Simulation summary

AgLaOSe (P4/nmm), neutral Va_La, supercell size: 32 atoms
functional: HSE06
calculated widest gap near the Fermi level: 2.067 eV
calculated gap between filled and empty levels: 0.000 eV

As3Ga7N2P2 (P1), neutral Va_Ga (site 4 of 7), supercell size: 28 atoms
functional: r²SCAN
largest shift of a host atom: 0.981 Å

Ruddlesden-Popper Fe2O6Sr3(101) (I4/mmm), 3.7 Å thick layer
functional: r²SCAN+rVV10
remark: not the ground state
surface energy: 0.99 J/m2

Rh3W(001) (Pmmn), 14.2 Å thick layer
functional: HSEsol
density of states within about 0.2 eV of the Fermi level: 0.706 states/eV per atom

Al2As7Ga5 (Imm2), neutral Va_Al, supercell size: 28 atoms
functional: r²SCAN
mean outward shift of the defect site's first shell of neighbours: -0.179 Å
largest shift of a host atom: 0.283 Å

AuMgSr (Pnma)
functional: GGA-PBEsol
remark: without LO-TO splitting
highest zone-center phonon: 218 cm-1

CoRhSnZn (F-43m)
functional: HSE06
calculated band gap: 0.00 eV

AlTa(101) (I4_1/amd), 10.7 Å thick layer
functional: optB88-vdW
remark: doubtful: it includes the strain energy of another functional's geometry
surface energy: 2.06 J/m2

Ir2PdSi2 (P4/mbm)
functional: r²SCAN
lattice constant a: 7.018 Å
lattice constant c: 2.776 Å
density: 13.29 g/cm³
mean distance to the nearest neighbour: 2.496 Å
shortest distance between two atoms: 2.454 Å

Ba3Fe2InO9 (P-3m1), neutral Va_Fe, supercell size: 30 atoms
functional: HSE06
largest spin moment on one atom: 3.052 μB

Ba2BiTaO6 (R-3), Rb substituting for Ba, 1 in 6
functional: M06-SX
calculated widest gap near the Fermi level: 3.201 eV
calculated gap between filled and empty levels: 0.735 eV
largest spin moment on one atom: 0.188 μB
experiment: Ba2BiTaO6 (R-3): band gap = 3.2 eV (film, 40 nm, optical absorption)

orthorhombic CoGeMn(001), 7.0 Å thick layer
functional: r²SCAN
remark: doubtful
work function: 4.56 eV

Nb4NiInC2 (P-6m2), (11-20) surface, 7.8 Å film
functional: HISS
remark: doubtful: it includes the strain energy of another functional's geometry
surface energy: 2.57 J/m2

Sn2BiSbTe5 (Cm), (010) surface, 12.4 Å film
functional: TM
electron affinity: 3.87 eV

Sr2As3P3 (Cm)
functional: GGA-PBEsol
formation energy: -0.61 eV/atom

Zr3HfO8 (Pmm2), neutral O vacancy (site 2 of 6), 24-atom cell, from the pure elements
functional: GGA-PBEsol
formation energy: 6.03 eV

AlCu11 (P-62m)
functional: r²SCAN
density of states within about 0.4 eV of the Fermi level: 0.297 states/eV per atom

Ge4Ni3PtRh4 (P-43m)
functional: PET-OMat-S (machine-learned potential)
volume: 15.2 Å³/atom

ordered SrAg2Sb0.5As1.5 (C222), P_As (8-fold site), 1 out of 9
functional: BEEF-vdW
density of states within about 0.4 eV of the Fermi level: 0.258 states/eV per atom

CoGaRuSi (F-43m), neutral Ga_Co, 32-atom supercell, elemental reference states
functional: MACE-MPA-0 (machine-learned potential)
formation energy: 2.52 eV

CaGa4Ni(001) (Pmma), 6.8 Å thick layer
functional: GGA-PBEsol
surface energy: 0.84 J/m2

As2O3, neutral O vacancy (site 2 of 3) in a sheet, 20-atom cell
functional: GGA-PBEsol
ionization potential: 5.26 eV

AlB3N4 (P-43m)
functional: RS-DDH
calculated widest gap near the Fermi level: 5.408 eV
calculated gap between filled and empty levels: 5.408 eV

Ag3Sn (P63/mmc), (0001) surface, 9.5 Å film
functional: LDA
remark: doubtful
work function: 4.69 eV

Ba2S3Y (C2/m)
functional: r²SCAN
shortest distance between two atoms: 2.831 Å

Sn3Y5 (P6_3/mcm), Zn_Sn, 1 out of 12
functional: GGA-PBEsol
substitution energy: 1.91 eV

Cd3Se2Te (P31m), Al_Cd (next to 4 Se), 1 out of 18
functional: r²SCAN
calculated widest gap near the Fermi level: 0.842 eV
calculated gap between filled and empty levels: 0.000 eV

Rb2MgCl2I2 (I4/mmm), (100) surface, 7.6 Å film
functional: HSE06
mean distance to the nearest neighbour: 2.895 Å
distance between the film's outermost nuclei: 5.614 Å
shortest distance between two atoms: 2.440 Å

ordered Hf1.5Zr0.5Co2Zn (C2)
functional: PET-OMat-S (machine-learned potential)
formation energy: -0.38 eV/atom

Sc2RuZn4 (P4/nmm)
functional: GGA-PBEsol
formation energy: -0.41 eV/atom

Br2CsTl (R-3m), S_Br, 1 out of 14
functional: HSE06
remark: doubtful: it includes the strain energy of another functional's geometry
substitution energy: 2.99 eV

Ag6ZnGa5 (C2/m), neutral Ga vacancy (next to 6 Ag, 5 Ga and 1 Zn), 36-atom cell, from the pure elements
functional: r²SCAN
formation energy: 0.35 eV